First-principles data

triclinic C₇H₁₁NO₅ (space group No. 2)
functional: r2SCAN+D3(BJ)
unit-cell parameter a: 6.606 Å
unit-cell edge length b: 7.003 Å
c: 9.715 Å
crystal density: 1.527 g/cm^3
mean nearest-neighbour (NN) spacing: 1.093 Å
shortest C nearest-neighbour distance: 1.079 Å

Ga3Al2P4Sb (space group Imm2)
functional: HSE06
unit-cell parameter a: 3.960 Å
unit-cell edge length b: 3.963 Å
c: 28.01 Å
crystal density: 3.843 g/cm^3
mean nearest-neighbour (NN) spacing: 2.407 Å
shortest Ga nearest-neighbour distance: 2.389 Å

MnPt9Au2 (space group P4/mmm)
functional: PBEsol
unit-cell parameter a: 3.918 Å
c: 11.84 Å
crystal density: 20.15 g/cm^3
mean nearest-neighbour (NN) spacing: 2.744 Å
shortest Mn nearest-neighbour distance: 2.718 Å
distance from manganese to the furthest atom in its first coordination sphere: 2.770 Å

tetragonal Cu₂AuGaSe₄ (space group No. 121)
functional: r2SCAN
unit-cell parameter a: 5.669 Å
c: 11.06 Å
crystal density: 6.631 g/cm^3
mean nearest-neighbour (NN) spacing: 2.411 Å
shortest Au nearest-neighbour distance: 2.553 Å
distance from gold to the furthest atom in its first coordination sphere: 2.553 Å

monoclinic PtTeSe₄ (space group No. 12)
functional: rVV10
unit-cell parameter a: 11.91 Å
unit-cell edge length b: 3.886 Å
c: 6.796 Å
crystal density: 6.881 g/cm^3
mean nearest-neighbour (NN) spacing: 2.631 Å
angle between the a and c axes of the conventional cell: 101.6 deg

B5PAs3Sb (space group R3m), +0.5% biaxial strain in the (0001) plane
functional: r2SCAN
unit-cell parameter a: 3.438 Å
c: 41.90 Å
crystal density: 5.013 g/cm^3
mean nearest-neighbour (NN) spacing: 2.057 Å
shortest P nearest-neighbour distance: 1.953 Å
distance from phosphorus to the furthest atom in its first coordination sphere: 2.078 Å

Heusler NbCo₂Al (space group No. 225)
functional: PBEsol
unit-cell parameter a: 5.890 Å
crystal density: 7.727 g/cm^3
mean nearest-neighbour (NN) spacing: 2.551 Å
shortest Co nearest-neighbour distance: 2.551 Å
distance from cobalt to the furthest atom in its first coordination sphere: 2.551 Å
measured: a = 5.946 Å (L2_1 (Heusler))

tetragonal BaYbFe₄O₇ (space group No. 82)
functional: r2SCAN
unit-cell parameter a: 6.223 Å
c: 9.094 Å
crystal density: 6.090 g/cm^3
mean nearest-neighbour (NN) spacing: 2.002 Å

rhombohedral TiZrCN (space group No. 160), uniaxial strain ∥ [1-100]: -1.6%
functional: r2SCAN
unit-cell parameter a: 3.134 Å
c: 15.56 Å
crystal density: 6.156 g/cm^3
mean nearest-neighbour (NN) spacing: 2.192 Å
shortest C nearest-neighbour distance: 2.158 Å
distance from carbon to the furthest atom in its first coordination sphere: 2.284 Å

Sr2Pt3CuSn4 (space group P-4m2)
functional: r2SCAN
unit-cell parameter a: 4.642 Å
c: 10.67 Å
crystal density: 9.378 g/cm^3
mean nearest-neighbour (NN) spacing: 2.834 Å

orthorhombic Fe₂AlB₂ (space group No. 65)
functional: PBEsol
unit-cell parameter a: 2.895 Å
unit-cell edge length b: 11.00 Å
c: 2.795 Å
crystal density: 5.983 g/cm^3
mean nearest-neighbour (NN) spacing: 1.996 Å
shortest Al nearest-neighbour distance: 2.264 Å
measured: a = 2.926, b = 11.025, c = 2.871 Å (orthorhombic AlFe2B2 type, 300 K, X-ray powder diffraction, on the paper's own axes)

Mn2Al3Ga3 (space group C222), -2.4% biaxial strain in the (001) plane
functional: PBEsol
unit-cell parameter a: 5.147 Å
unit-cell edge length b: 7.723 Å
c: 5.358 Å
crystal density: 6.238 g/cm^3
mean nearest-neighbour (NN) spacing: 2.573 Å
shortest Mn nearest-neighbour distance: 2.573 Å

monoclinic C₃H₂F₆O₄S₂ (space group No. 4)
functional: HSE06+D3
unit-cell parameter a: 5.333 Å
unit-cell edge length b: 9.188 Å
c: 9.154 Å
crystal density: 2.150 g/cm^3
mean nearest-neighbour (NN) spacing: 1.317 Å
angle between the a and c axes of the conventional cell: 105.2 deg
measured: a = 5.429, b = 9.24, c = 9.298 Å (294 K, X-ray diffraction, on the paper's own axes)

triclinic Al₅GaN₅As (space group No. 1), (001) biaxial strain, ε = +1.2%
functional: HSE06
unit-cell parameter a: 4.665 Å
unit-cell edge length b: 5.659 Å
c: 6.474 Å
crystal density: 3.933 g/cm^3
mean nearest-neighbour (NN) spacing: 1.952 Å
shortest N nearest-neighbour distance: 1.901 Å

trigonal Hf₅S₆Te₄ (space group No. 156), (0001) biaxial strain, ε = +2.25%
functional: r2SCAN+D3(BJ)
unit-cell parameter a: 3.834 Å
c: 30.98 Å
crystal density: 6.717 g/cm^3
mean nearest-neighbour (NN) spacing: 2.645 Å
shortest Hf nearest-neighbour distance: 2.546 Å
distance from hafnium to the furthest atom in its first coordination sphere: 2.584 Å

orthorhombic Ca₂MgSbBi (space group No. 36)
functional: PBEsol
unit-cell parameter a: 4.690 Å
unit-cell edge length b: 17.49 Å
c: 7.186 Å
crystal density: 4.905 g/cm^3
mean nearest-neighbour (NN) spacing: 2.998 Å

orthorhombic Au₂SnBi (space group No. 59)
functional: r2SCAN
unit-cell parameter a: 4.465 Å
unit-cell edge length b: 5.594 Å
c: 7.797 Å
crystal density: 12.31 g/cm^3
mean nearest-neighbour (NN) spacing: 2.863 Å

RhGe (space group Pnma)
functional: r2SCAN
unit-cell parameter a: 5.658 Å
unit-cell edge length b: 3.328 Å
c: 6.425 Å
crystal density: 9.638 g/cm^3
mean nearest-neighbour (NN) spacing: 2.475 Å
shortest Rh nearest-neighbour distance: 2.475 Å
measured: a = 5.704, b = 3.215, c = 6.504 Å (orthorhombic MnP-type, Pnma setting, single crystal X-ray diffraction, on the paper's own axes), density = 9.7 g/cm³ (calculated from X-ray cell)

orthorhombic RuIrO₄ (space group No. 65), uniaxial strain ∥ [010]: +3%
functional: r2SCAN
unit-cell parameter a: 6.540 Å
unit-cell edge length b: 6.358 Å
c: 3.117 Å
crystal density: 9.155 g/cm^3
mean nearest-neighbour (NN) spacing: 1.973 Å
shortest Ru nearest-neighbour distance: 1.978 Å

triclinic C₁₄H₁₆Ag₂N₆O₈ (space group No. 2), pressurized to 4 GPa
functional: r2SCAN+D3(BJ)
unit-cell parameter a: 7.175 Å
unit-cell edge length b: 7.721 Å
c: 8.490 Å
crystal density: 2.628 g/cm^3
mean nearest-neighbour (NN) spacing: 1.190 Å
shortest N nearest-neighbour distance: 1.241 Å
measured: C14H16Ag2N6O8 (P-1): a = 8.076, b = 8.084, c = 8.808 Å (153 K, on the paper's own axes)

chalcopyrite CdGeP₂ (space group No. 122)
functional: HSE06
unit-cell parameter a: 5.762 Å
c: 10.84 Å
crystal density: 4.561 g/cm^3
mean nearest-neighbour (NN) spacing: 2.393 Å
shortest Cd nearest-neighbour distance: 2.569 Å
distance from cadmium to the furthest atom in its first coordination sphere: 2.569 Å
measured: a = 5.741, c = 10.775 Å, density = 4.48 g/cm³ (chalcopyrite)

rhombohedral MoNbCSi (space group No. 160), pressurized to 3 GPa
functional: r2SCAN
unit-cell parameter a: 3.111 Å
crystal density: 7.072 g/cm^3
mean nearest-neighbour (NN) spacing: 2.264 Å
mean bond length between the Nb site and its 3 nearest neighbours: 2.167 Å

orthorhombic MoW₃S₈ (space group No. 44), uniaxial strain ∥ [100]: -1.5%
functional: r2SCAN+D3(BJ)
unit-cell parameter a: 3.122 Å
unit-cell edge length b: 24.80 Å
c: 5.509 Å
crystal density: 7.039 g/cm^3
mean nearest-neighbour (NN) spacing: 2.396 Å
shortest W nearest-neighbour distance: 2.395 Å

monoclinic C₆Br₆ (space group No. 14), (100) biaxial strain, ε = -1.5%
functional: HSE06+D3
unit-cell parameter a: 8.709 Å
unit-cell edge length b: 4.103 Å
c: 17.03 Å
crystal density: 3.363 g/cm^3
mean nearest-neighbour (NN) spacing: 1.634 Å
shortest C nearest-neighbour distance: 1.397 Å